CsAgHfTe2Se (P21/m) by r²SCAN+rVV10 => average volume per atom 31 Å³ per atom
trigonal Cu2GaAlO4 (P-3m1) by hybrid DFT (HSE06) => average volume per atom 10 Å³ per atom
trigonal Sr5Ta4O15 (P-3m1) by r²SCAN+rVV10 => average volume per atom 13 Å³ per atom
monoclinic CsNb3O8 (C2/m) by hybrid DFT (HSE06) => average volume per atom 16 Å³ per atom
monoclinic Ca7SnGe12O32 (Cm) by hybrid DFT (HSE06) => average volume per atom 12 Å³ per atom
orthorhombic YPdIn2 (Cmcm) by DFT (r2SCAN) => average volume per atom 22 Å³ per atom
tetragonal Cu3PTe4 (I-42m) by r²SCAN+rVV10 => average volume per atom 25 Å³ per atom
orthorhombic PbTiO4 (Cmm2) by r²SCAN+rVV10 => average volume per atom 12 Å³ per atom
orthorhombic WO2 (Pna21) by r²SCAN+U => average volume per atom 11 Å³ per atom [measured: WO2 (P21/c): volume 11.09 Å³/atom (diffraction)]
tetragonal W2AlGeSi2 (P4mm) by DFT (r2SCAN) => average volume per atom 14 Å³ per atom
trigonal Bi2RuSbO6(SeO4)2 (P-31c) by r²SCAN+rVV10 => average volume per atom 14 Å³ per atom
trigonal Ni6Zn2Ga3Al (P3m1) by DFT (r2SCAN) => average volume per atom 12 Å³ per atom
MgPo (F-43m) by r²SCAN+rVV10 => average volume per atom 36 Å³ per atom
Sr2PtGe (Amm2) by r²SCAN+rVV10 => average volume per atom 28 Å³ per atom
tetragonal Cs5Ga2Al3Te10 (I4/mcm) by r²SCAN+rVV10 => average volume per atom 37 Å³ per atom
cubic Ba4Bi3 (I-43d) by DFT-PBEsol => average volume per atom 41 Å³ per atom [measured: volume 41.94 Å³/atom (diffraction)]
monoclinic BaCeTiN3 (P21/c) by r²SCANh => average volume per atom 17 Å³ per atom
monoclinic Y4N2Po3 (C2/m) by DFT (r2SCAN) => average volume per atom 27 Å³ per atom
Na2SnGeP2 (Pmn21) by r²SCAN+rVV10 => average volume per atom 23 Å³ per atom
rhombohedral KLaTh2Te4 (R-3m) by DFT (r2SCAN) => average volume per atom 35 Å³ per atom
hexagonal CrCoP (P-62m) by DFT (r2SCAN) => average volume per atom 11 Å³ per atom
hexagonal ZrMo3Te6I2 (P63/mmc) by r²SCAN+rVV10 => average volume per atom 27 Å³ per atom
Mg3Zn5Mo8O31(O2) (Pm) by HSEsol => average volume per atom 13 Å³ per atom
orthorhombic SiS2 (Fdd2) by r²SCAN+rVV10 => average volume per atom 24 Å³ per atom [measured: SiS2 (I-42d): volume 21.34 Å³/atom (diffraction)]
hexagonal Hf4Zr8C8S5 (P-6m2) by DFT (r2SCAN) => average volume per atom 15 Å³ per atom
rhombohedral LaYO3 (R-3) by hybrid DFT (HSE06) => average volume per atom 16 Å³ per atom
monoclinic VMo7PdAu3 (P2/m) by DFT (r2SCAN) => average volume per atom 16 Å³ per atom
orthorhombic CsYTa2O7 (Pmc21) by hybrid DFT (HSE06) => average volume per atom 15 Å³ per atom
orthorhombic Lu2GeO5 (Pnnm) by hybrid DFT (HSE06) => average volume per atom 16 Å³ per atom
ZnBe3Te4 (I-42m) by r²SCAN+rVV10 => average volume per atom 24 Å³ per atom
cubic Ta3MoC4 (Pm-3m) by DFT (r2SCAN) => average volume per atom 11 Å³ per atom
BaLu2Sn2Se (Pmmn) by r²SCAN+rVV10 => average volume per atom 28 Å³ per atom